Computed values

Formula & Symmetry & System & expt. & Functional & Remark & Mean atomic volume [Å^3/atom] \\
\hline
NbWSe$_{2}$Te$_{2}$ & #187 & - & - & optB88-vdW & - & 24.9 \\
Al$_{3}$Co$_{4}$Si$_{4}$ & #217 & - & - & r2SCAN & - & 13.9 \\
Sc3LuO6 & P3m1 & - & - & r2SCAN & - & 11.4 \\
Hg$_{3}$Te$_{2}$F$_{2}$ & #199 & - & - & MS1 & - & 26.0 \\
ZnV2O6 & C2 & - & - & PET-OMat-S (machine-learned potential) & doubtful: a label or description may not fit the structure that was computed & 14.6 \\
titanite-type CaSi$_{2}$O$_{5}$ & #15 & - & volume = 10.00 Å³/atom (diffraction) & AM05 & - & 10.1 \\
Mo$_{6}$RhAl & #200 & - & - & LDA & - & 14.6 \\
OsPdBi & F-43m & - & - & PET-OMat-S (machine-learned potential) & - & 20.7 \\
TiCo$_{2}$Al$_{3}$ & #123 & - & - & MACE-MPA-0 (machine-learned potential) & - & 13.1 \\
HfZrBr$_{8}$ & #3 & - & - & MACE-MPA-0+D3(BJ) (machine-learned potential) & - & 32.0 \\
Ta8Co2SiGe & P422 & - & - & LDA & - & 15.4 \\
ZrHfGe2Sb2 & P4mm & - & - & rSCAN & - & 20.9 \\
Ba$_{2}$FeSbO$_{6}$ & #225 & - & - & r2SCAN-L & not the ground state & 13.4 \\
BeZn$_{3}$Te$_{4}$ & #115 & -2.4% (100) biaxial strain & - & SevenNet-l3i5 (machine-learned potential) & - & 27.1 \\
CoIr$_{3}$Pt$_{8}$ & #12 & - & - & MACE-MPA-0 (machine-learned potential) & - & 15.0 \\
Na2CdSnTe4 & I-4 & - & - & HSE06 & - & 38.6 \\
PdAuAgSn2 & P3m1 & - & - & PBEsol & - & 20.1 \\
SnTe & R-3m & +0.75% biaxial strain in the (0001) plane & unstrained SnTe (Fm-3m): volume = 31.11 Å³/atom (diffraction) & optB88-vdW & - & 36.4 \\
cuprite cuprous oxide & - & at 2 GPa & Cu2O (Pn-3m) at ambient pressure: volume = 12.97 Å³/atom (diffraction) & vdW-DF-cx & - & 12.7 \\
PdAl$_{4}$Si & #141 & - & - & PBEsol & - & 17.3 \\
Pd$_{2}$Si$_{3}$ & #194 & - & - & HSE06 & - & 15.6 \\
TiO2-II & Pbcn & -1% biaxial strain in the (001) plane & unstrained TiO2 (P42/mnm): volume = 10.40 Å³/atom (diffraction) & PBEsol & - & 10.0 \\
SrPdAu4 & Amm2 & - & - & r2SCAN & - & 20.7 \\
MoPt$_{2}$ & #71 & under uniaxial strain of -2% in the [010] direction & unstrained MoPt2 (Immm): volume = 15.06 Å³/atom (diffraction) & r2SCAN+SOC & - & 15.0 \\